First-principles data

According to DFT-r2SCAN, SrRu$_{2}$P$_{2}$ [I4/mmm] has an a of 4.030 angstrom and a lattice constant c of 11.34 angstrom. Measurements on it find a = 4.033, c = 11.135 Å (diffraction).
At the DFT-PBEsol level, the (110) surface of SrCaAuN [Cmcm] (10.8 Å film) shows an ionization energy of 2.55 eV.
According to AM05, a Ti dopant on a Nb site ($\mathrm{Ti_{Nb}}$) in NbVSb$_{4}$ [Cm] (1 in every 6 substituted) has a N(E) within ~0.4 eV of E$_{F}$ of 0.420 states/eV per atom.
According to DFT-r2SCAN, the neutral Pd vacancy ($\mathrm{V_{Pd}}$) (next to 3 Au, 2 Fe and 7 Pd) in FePd$_{3}$Au [C2/c] (30-atom supercell) has a mean outward displacement of first-shell atoms from the defect site of -0.039 angstrom and a greatest distance moved by any host atom of 0.095 angstrom.
At the r2SCAN+rVV10 level, an atomically thin sheet of YFeF$_{6}$ [C2/m] (1 monolayer) (remark: doubtful) shows a b lattice parameter of 8.189 angstrom.
At the DFT-r2SCAN level, the neutral Al vacancy ($\mathrm{V_{Al}}$) (next to 1 As and 3 P) in ordered In$_{0.5}$Al$_{0.5}$P$_{0.75}$As$_{0.25}$ [P3m1] (32-atom supercell) shows a mean outward displacement of first-shell atoms from the defect site of 0.072 angstrom and a greatest distance moved by any host atom of 0.234 angstrom.
At the r2SCAN+SOC level, a (110) slab of ZrTaC [C2/m] (9.1 Å thin film) shows an electron work function of 2.92 eV.
According to DFT (LDA), BeTl$_{2}$GeTe$_{4}$ [I$\bar{4}$2m] has a direction-averaged hole mass m$_{h}$ (harmonic mean) of 0.546 m0.
At the DFT-HSE06 level, a Ta dopant on a Ge site ($\mathrm{Ta_{Ge}}$) in chalcopyrite MgGeAs$_{2}$ (1 in every 8 substituted) (remark: doubtful: it includes the strain energy of another functional's geometry) shows a substitution energy of 0.80 eV.
According to DFT-PBEsol, In$_{4}$AgAu$_{3}$As$_{8}$ [P$\bar{1}$] has a formation energy per atom of -0.09 eV atom⁻¹.
At the DFT-PBEsol level, a (110) slab of Ru$_{4}$RhAl$_{5}$ [P4/mmm] (8.4 Å thin film) shows an electron work function of 4.81 eV.
At the rVV10 level, an atomically thin sheet of BiIn$_{3}$Te$_{6}$ [P2$_{1}$/m] (1 monolayer) shows a N(E) within ~0.2 eV of E$_{F}$ of 0.182 states/eV per atom.